At the r2SCAN meta-GGA level, rock-salt LiCl in Fm-3m (+2% uniaxial strain along [111], other dimensions held) (remark: doubtful) shows a lowest optical phonon at the zone centre (negative if imaginary) of 86.69 cm⁻¹.

At the SevenNet-l3i5 (machine-learned potential) level, ordered Na0.6K0.4F in R-3m, #166 shows a lowest optical phonon at the zone centre (negative if imaginary) of 63.63 cm⁻¹.

At the DFT (PBE) level, ScH2F in P4/mmm, #123 shows a lowest optical phonon at the zone centre (negative if imaginary) of -252.7 cm⁻¹.

At the DFT-LDA level, PdP2 in C2/c, #15 shows a lowest optical phonon at the zone centre (negative if imaginary) of 116.3 cm⁻¹.

At the PBE+D3(BJ) level, MoSSe in P6_3mc, #186 (ε = +1.6% along [1-100], all other strain components zero) shows a lowest optical phonon at the zone centre (negative if imaginary) of 31.37 cm⁻¹.

At the MACE-MPA-0 (machine-learned potential) level, ordered In0.6Ga0.4P0.8As0.2 in R3m, #160 shows a lowest optical phonon at the zone centre (negative if imaginary) of 40.06 cm⁻¹.

At the PET-OMat-S (machine-learned potential) level, WCr2B3 in Amm2, #38 shows a lowest optical phonon at the zone centre (negative if imaginary) of 128.8 cm⁻¹.

According to DFT (PBE), Cs2GeCl6 in Fm-3m has a lowest optical phonon at the zone centre (negative if imaginary) of 51.05 cm⁻¹.

According to MACE-MPA-0 (machine-learned potential), HfTi4Cr2N7 in R3m, #160 has a lowest optical phonon at the zone centre (negative if imaginary) of 72.65 cm⁻¹.

At the DFT (PBE) level, ordered AlAs0.5Sb0.5 in P-4m2, #115 (under biaxial strain of +2% in the (001) plane, other dimensions fixed) shows a lowest optical phonon at the zone centre (negative if imaginary) of 83.07 cm⁻¹.

At the PBE+D3(BJ) level, ordered WS1.5Se0.5 in P-3m1, #164 (under biaxial strain of +1.2% in the (0001) plane) shows a lowest optical phonon at the zone centre (negative if imaginary) of 18.61 cm⁻¹.

At the DFT (PBEsol) level, ordered Ga0.5Al0.5N in P3m1, #156 shows a lowest optical phonon at the zone centre (negative if imaginary) of 181.3 cm⁻¹, a mean electronic relative permittivity of 5.130, a long-wavelength refractive index (mean over directions) of 2.265 and a birefringence (extraordinary less ordinary index) of 0.040. As measured, Ga0.5Al0.5N (alloy, P63mc) has an electronic permittivity of 4.4 (film, in the basal plane, infrared ellipsometry).

At the PET-OMat-S (machine-learned potential) level, Zr8C3N5 in C2/m (C2/m order with 54% unlike pairs) shows a lowest optical phonon at the zone centre (negative if imaginary) of 111.7 cm⁻¹.

At the DFT-LDA level, Ge2Ga2Te5 in P-3m1, #164 shows a lowest optical phonon at the zone centre (negative if imaginary) of -43.04 cm⁻¹.

According to SevenNet-0 (machine-learned potential), GaBNSb in R3m has a lowest optical phonon at the zone centre (negative if imaginary) of 66.07 cm⁻¹.

At the DFT (PBEsol) level, KAgTe in P4/nmm, #129 shows a lowest optical phonon at the zone centre (negative if imaginary) of 15.26 cm⁻¹.

At the DFT-LDA level, an atomically thin sheet of ZrS2 (under an in-plane biaxial strain of +2%) shows a lowest optical phonon at the zone centre (negative if imaginary) of 157.7 cm⁻¹.

According to DFT-LDA, Cs3BrI2 in P4/mmm, #123 (under biaxial strain of +0.5% in the (001) plane) has a lowest optical phonon at the zone centre (negative if imaginary) of 31.28 cm⁻¹.

At the PET-OMat-S (machine-learned potential) level, Ta2CoAl in Pmmm shows a lowest optical phonon at the zone centre (negative if imaginary) of 60.00 cm⁻¹.

According to MACE-MPA-0 (machine-learned potential), TiNbRu2 in Fm-3m, #225 has a lowest optical phonon at the zone centre (negative if imaginary) of 166.4 cm⁻¹.

At the DFT (PBE) level, WN2 in P6_3/mmc, #194 shows a lowest optical phonon at the zone centre (negative if imaginary) of 120.8 cm⁻¹, a mean electronic relative permittivity of 14.04 and a long-wavelength refractive index (mean over directions) of 3.747.

According to SevenNet-0 (machine-learned potential), ordered Ga0.5Al0.5P in R3m, #160 (using the GaAlAs2 cell parameters) has a lowest optical phonon at the zone centre (negative if imaginary) of 113.7 cm⁻¹.

At the SevenNet-l3i5 (machine-learned potential) level, wurtzite CdO shows a lowest optical phonon at the zone centre (negative if imaginary) of 58.33 cm⁻¹.

According to PET-OMat-S (machine-learned potential), CoRh4Al5 in P4/m has a lowest optical phonon at the zone centre (negative if imaginary) of 132.0 cm⁻¹.